Computed values

| formula | space group | functional | remark | net moment [μB per atom] | lab value |
|---|---|---|---|---|---|
| rock-salt dysprosium antimonide | - | r2SCAN+rVV10 | 4f moments left out | 0.00 | saturation moment per atom = 5 μB (tetragonally distorted rocksalt, field-induced ferromagnetic, single crystal, 1.8 K, magnetisation) |
| LuCuO<sub>2</sub> | R-3m, #166 | DFT-r2SCAN | - | 0.00 | - |
| Ba<sub>2</sub>TaNb<sub>4</sub>O<sub>9</sub> | P4/mmm, #123 | DFT-r2SCAN | - | 0.00 | - |
| Nb<sub>2</sub>V<sub>5</sub>Cd<sub>7</sub> | P4/mmm, #123 | DFT-r2SCAN | the magnetic order is undecided | 0.00 | - |
| K<sub>2</sub>Cu<sub>3</sub>Se<sub>3</sub> | P4/nmm, #129 | r2SCAN+rVV10 | - | 0.00 | - |
| Tl<sub>2</sub>Te<sub>2</sub>O<sub>7</sub> | P1, #1 | DFT-r2SCAN | - | 0.00 | - |
| NaLiBa2B2S6 | P21/c | DFT-HSE06 | - | 0.00 | - |
| BaSr<sub>4</sub>Ti<sub>8</sub>Sn<sub>3</sub>O<sub>24</sub> | Pmm2, #25 | SCAN | - | 0.00 | - |
| Ca<sub>2</sub>PdSi | P2<sub>1</sub>/m, #11 | DFT-r2SCAN | - | 0.00 | - |
| La5Bi2O6 | I4/mmm | DFT-r2SCAN | - | 0.00 | - |
| CaLa<sub>5</sub> | P-3m1, #164 | DFT-r2SCAN | - | 0.00 | - |
| LuY6SbSe7 | F-43m | DFT-r2SCAN | - | 0.00 | - |
| Cs<sub>2</sub>AlOHF<sub>5</sub> | P2, #3 | r2SCAN+rVV10 | - | 0.00 | - |
| RbAlTe<sub>2</sub> | I4/mcm, #140 | r2SCAN+rVV10 | - | 0.00 | - |
| LiLaMg<sub>2</sub> | F-43m, #216 | DFT-r2SCAN | - | 0.00 | - |
| Ba3P | R-3m | r2SCAN+rVV10 | the magnetic order is undecided | 0.00 | - |